With MS0, we obtain for Co2MgSi in Immm a D(E) averaged from about 0.4 eV below to about 0.4 eV above E_F of 0.473 states/eV per atom.
Calculations on Bi substituting for Te (next to 2 Cd and 2 Zn) in CdZn3STe3 in Pmm2 (1 in 12) with DFT-LDA (remark: doubtful: the moment doesn't fit the electron count, so bands are partly filled on this k-mesh) yield a net spin magnetic moment per cell of 0.555 μ_B and a largest atomic spin magnetic moment of 0.266 μ_B.
Calculations on a (10-10) slab of Al3Au2IrHf3 in No. 189 (film 11.6 angstroms in thickness) with GGA-PBEsol yield a vacuum work function of 3.8 eV.
With DFT-LDA, we obtain for SnGeTe3 in No. 46 a D(E) averaged from about 0.2 eV below to about 0.2 eV above E_F of 0.390 states/eV per atom, a shear modulus (VRH average) of 17.37 GPa, a VRH-averaged elastic modulus E of 44.32 GPa, an isotropic Poisson ratio (VRH) of 0.276, a polycrystalline longitudinal elastic wave velocity v_l of 3.004 km/s and a transverse wave speed c_T in a polycrystalline solid of 1.672 km/s.
With GGA-PBEsol, we obtain for a (110) slab of Ag2Mn2AsS6 in No. 12 (film 15.2 angstroms in thickness) (remark: not the ground state) a surface formation energy of 0.4 J/m2.
With GGA-PBEsol, we obtain for a (101) slab of SnMg4Sb in No. 123 (film 7.8 angstroms in thickness) (remark: doubtful) a vacuum work function of 3.7 eV.
Calculations on a sheet of 2H-NbTe2 in P63/mmc (1 layer) with rev-vdW-DF2 yield a D(E) averaged from about 0.2 eV below to about 0.2 eV above E_F of 1.044 states/eV per atom.
Calculations on Sn5Cu6Au in No. 6 with HSE06 hybrid DFT yield a D(E) averaged from about 0.4 eV below to about 0.4 eV above E_F of 0.303 states/eV per atom.
With GGA-PBEsol, we obtain for a (11-20) slab of ZnIr3 in No. 187 (film 5.4 angstroms in thickness) a D(E) averaged from about 0.2 eV below to about 0.2 eV above E_F of 1.249 states/eV per atom.
Calculations on Cu3Ag2Co in No. 164 with GGA-PBEsol yield a volume per atom of 13 A^3/atom.
With mTASK, we obtain for a Cd dopant on an Ag site (Cd(Ag)) in GaAgSSe in No. 24 (1 in every 10 substituted) a computed largest gap near E_F of 1.847 eV and a computed energy of the lowest unoccupied state relative to the highest occupied state of 0.000 eV. In experiments on GaAgSSe (alloy, I-42d), the band gap is 2.33 eV (nanostructure, UV-vis absorption edge extrapolation).
Calculations on Al6Cu3Co in No. 156 with GGA-PBEsol yield a D(E) averaged from about 0.2 eV below to about 0.2 eV above E_F of 0.193 states/eV per atom.
Calculations on an atomically thin sheet of PtTeCl2 in No. 2 (2-layer stack) with r2SCAN+rVV10 yield a conduction band minimum below the vacuum level of 5.6 eV.
With mBEEF, we obtain for Mo3TaSe7Te in No. 8 a D(E) averaged from about 0.4 eV below to about 0.4 eV above E_F of 0.370 states/eV per atom.
Calculations on a (10-10) slab of PdMnS2 in No. 166 (film 5.4 angstroms in thickness) with GGA-PBEsol yield an avg. NN distance r_NN of 2.208 angstrom, a distance between the top and bottom atomic planes of the slab of 5.547 angstrom and a shortest interatomic distance of 2.118 angstrom.
With TASK, we obtain for a (001) slab of rock salt lead polonide (film 16.4 angstroms in thickness) an ionization energy of 4.5 eV.